1. NbNiAl2 [P4/mmm]: PBEsol elastic modulus C13 128.7 GPa, elastic modulus C33 219.2 GPa, elastic modulus C44 122.0 GPa, Voigt-Reuss-Hill Poisson ratio ν_VRH 0.285, polycrystalline longitudinal sound velocity 6.691 km s⁻¹, polycrystalline transverse sound velocity 3.670 km s⁻¹
2. SrMgLaIn [F-43m], (110) facet, film 14.0 angstroms in thickness: r2SCAN electronic DOS in a window of about ±0.2 eV centered on the Fermi energy 0.604 states/eV per atom
3. U4Ir4GaSn [P4/m]: MACE-MPA-0 (machine-learned potential) formation energy per atom -0.50 eV per atom
4. filled β-Mn-type Mo3Pd2N: r2SCAN unit-cell edge length a 6.824 Å, density 10.76 g/cm3, average nearest-neighbor distance ⟨d_NN⟩ 2.283 Å, shortest interatomic distance d_min 2.140 Å [expt.: a = 6.817 Å (synchrotron powder X-ray diffraction)]
5. Nb2VWC3 [R3m]: PBEsol electronic DOS in a window of about ±0.2 eV centered on the Fermi energy 0.337 states/eV per atom
6. Pt5In [C2/m], (010) surface, 8.5 Å film: PBEsol work function φ 5.30 eV
7. AuAg3In8 [Pm-3m]: SevenNet-0 (machine-learned potential) mean atomic volume 25.3 A^3/atom
8. Sc2Cu4Al5Ga [Cmmm]: PBEsol electronic DOS in a window of about ±0.4 eV centered on the Fermi energy 0.307 states/eV per atom, modulus of rigidity (Hill average) 75.28 GPa, modulus of elasticity (Hill average) 183.8 GPa, highest Γ-point phonon frequency of the simulation cell 524.3 cm⁻¹, energy of mixing ΔE_mix (reference states: ScCu2Al3 and ScCu2Ga3, both in space group P6/mmm) -6.904 meV atom⁻¹, Voigt-Reuss-Hill Poisson ratio ν_VRH 0.221
9. La4IrZn3 [Fmmm]: PBEsol electronic DOS in a window of about ±0.4 eV centered on the Fermi energy 0.764 states/eV per atom
10. α-V2O5, Li at the vanadium position, 1 out of 8: r2SCAN+D3(BJ)-ATM total spin moment per cell 2 μ_B, largest single-site spin moment (m_max) 0.714 μ_B
11. Nb3Te2 [I4/mmm], S at the Te position, 1 out of 10: BEEF-vdW energy of substitution -0.98 eV
12. Y6AlSb2 [P-62m], (10-10) facet, film 7.1 angstroms in thickness: HSE06 (remark: doubtful: it includes the strain energy of another functional's geometry) surface formation energy 0.89 J/m2
13. A15 Nb3Si [Pm-3n], Pd substituting for Si, 1 in 8: HSE06 electronic DOS in a window of about ±0.4 eV centered on the Fermi energy 0.785 states/eV per atom
14. Fe3Pt2Pd [P4/mmm], (110) surface, 7.6 Å film: MS-PBEl magnetic moment per atom 1.76 μ_B/atom
15. AuCu2Zn, (100) film, film thickness ~8 Å: PBEsol work function φ 4.66 eV
16. CuSn2GaO4 [C2/m], neutral Cu vacancy, 32-atom cell: r2SCAN average outward breathing displacement of the defect's nearest neighbours 0.160 Å, largest host-atom relaxation distance 0.160 Å